Computed values

We ran PET-OMAD-S (machine-learned potential) on the (010) surface of BaPtZn3 [Cmc21] (18.0 Å film) (remark: doubtful: the cells may differ in a second way, such as a distortion that only some of them made, so their differences needn't come from the stated change) and found that its γ_surf is 0.52 J/m². We ran DFT-r2SCAN on aluminum incorporated on the germanium sublattice (site 1 of 2) in ZrTiGe₂O₈ [#3] (1 of 4 replaced) and found that its ΔE_sub is -1.64 eV. We ran DFT-r2SCAN on ZrCuSi [#62] and found that its formation energy per atom is -0.71 eV/atom. We ran DFT-HSE06 on a (0 0 1)-oriented Hf₅C₄N surface [#87] (4.6 Å thin film) and found that its average DOS within approximately ±0.2 eV of the Fermi level is 0.185 states/eV per atom. We ran WC on Ti₆P₂O [#12] and found that its V/N is 13.6 Å^3/atom. We ran DFT-r2SCAN on platinum incorporated on the cobalt sublattice in CaRuCoSi₂ [#119] (1 of 5 replaced) and found that its ΔE_sub is -1.59 eV. We ran DFT-r2SCAN on KRhTe₂ [#164] and found that its electron effective mass is 0.28 m₀. When a (101̄0)-oriented TiCu₂Al surface [#194] (7.1 Å thin film) is calculated with DFT-r2SCAN, the γ_surf is 2.38 J/m². When a neutral lanthanum-on-aluminum antisite (site 1 of 3) in La₂Ag₃CuAl₄ [#115] (vs. pure elements, 40 atoms/cell) is calculated with DFT-HSE06 (remark: doubtful: it includes the strain energy of another functional's geometry), the energy of formation is 1.16 eV. When a neutral yttrium-on-silver antisite in YAgS₂ [#156] (vs. pure elements, 36 atoms/cell) is calculated with AM05 (remark: doubtful: it includes the strain energy of another functional's geometry), the energy of formation is -1.40 eV. When a (001) film of CaSn2Te3 (about 13 Å thick ({110} on the underlying cubic axes), with S for the outermost Te) is calculated with DFT-PBEsol, the ionization potential (IP) is 5.02 eV. When Hf₂Ta₃NbW₂Si₄ [#6] is calculated with DFT-PBEsol, the polycrystalline longitudinal elastic wave velocity vl is 5.332 km s⁻¹, the transverse acoustic velocity vT in polycrystalline form is 2.954 km s⁻¹ and the Debye temperature derived from elastic moduli is 389.4 K. We ran DFT-HSE06 on CuIn5 [I4/mcm] (remark: doubtful: it includes the strain energy of another functional's geometry) and found that its formation energy per atom is 0.01 eV/atom. We ran DFT-PBEsol on the (110) surface of TiB [Pnma] (6.8 Å film) and found that its work function φ is 3.89 eV. We ran HSEsol+SOC on a (0 1 0)-oriented VMo₄ surface [#12] (4.4 Å thin film) (remark: doubtful: it includes the strain energy of another functional's geometry) and found that its γ_surf is 3.34 J/m². We ran vdW-DF-C09 on a neutral fluorine monovacancy (site 2 of 3) in MoMnF₅ [#15] (supercell of 28 atoms) and found that its M_tot per cell is 7 Bohr magnetons and its max. atomic spin moment ms is 4.546 Bohr magnetons. When CdHg₃S₂TeSe [#38] is calculated with DFT-r2SCAN, the formation energy per atom is -0.30 eV/atom. When ScIn2S4 [Imma] is calculated with optB88-vdW, the average DOS within approximately ±0.4 eV of the Fermi level is 0.408 states/eV per atom. We ran PBEsol+DMFT on TiTaFeCo [#216] and found that its largest long-lived d-shell local moment in the paramagnetic state is 0.657 Bohr magnetons and its maximum instantaneous local moment of a d shell is 1.786 Bohr magnetons. We ran DFT (LDA) on YNbSi [#129] and found that its average DOS within approximately ±0.2 eV of the Fermi level is 1.056 states/eV per atom. When Al6PSb5 [Pmm2] is calculated with N12-SX, the calculated Eg is 1.36 eV. We ran DFT-r2SCAN on CoPtNi₄ [#65] and found that its polycrystalline longitudinal elastic wave velocity vl is 5.493 km s⁻¹, its transverse acoustic velocity vT in polycrystalline form is 2.945 km s⁻¹ and its Debye temperature derived from elastic moduli is 433.7 K. When the (001) surface of CrAl12 [Im-3] (11.2 Å film) is calculated with DFT-PBEsol, the γ_surf is 1.34 J/m². We ran DFT-r2SCAN on Sc₅As₄Se [#87] and found that its average DOS within approximately ±0.4 eV of the Fermi level is 0.229 states/eV per atom. We ran r2SCAN+rVV10 on NiBi₂PtO₆ [#146] and found that its calculated largest eigenvalue gap in the neighborhood of the Fermi level is 1.377 eV and its calculated E_LUMO − E_HOMO is 1.377 eV. We ran HSE06+D3(BJ) on a freestanding sheet of VPdTe₄ [#8] (2 ML) and found that its average DOS within approximately ±0.2 eV of the Fermi level is 0.279 states/eV per atom, its spin polarization around the Fermi energy is -16.63 % and its max. atomic spin moment ms is 1.633 Bohr magnetons. When alpha-cristobalite BeF₂ [#92] is calculated with DFT-PBEsol, the V/N is 12.7 Å^3/atom. Experiment gives BeF2 (P6222) a volume of 12.43 Å³/atom (diffraction). When a (0 1 0)-oriented CoPTe surface [#14] (14.4 Å thin film) is calculated with WC (remark: doubtful: it includes the strain energy of another functional's geometry), the γ_surf is 1.22 J/m². When copper incorporated on the gold sublattice in Ca₂Pd₃AuSi₄ [#115] (1 of 4 replaced) is calculated with DFT-PBEsol, the average DOS within approximately ±0.4 eV of the Fermi level is 0.470 states/eV per atom. We ran DFT-r2SCAN on La₃PdPtGe₄ [#8] and found that its calculated Eg is 0.00 eV. When a (112̄0)-oriented In₃Ga₂P₄Sb surface [#160] (4.1 Å thin film) is calculated with PET-OMAD-S (machine-learned potential), the γ_surf is 0.48 J/m². When germanium incorporated on the oxygen sublattice (5-fold site) in YAlO₃ perovskite (1 of 24 replaced) is calculated with MS-B86bl (remark: doubtful: it includes the strain energy of another functional's geometry), the ΔE_sub is 12.04 eV.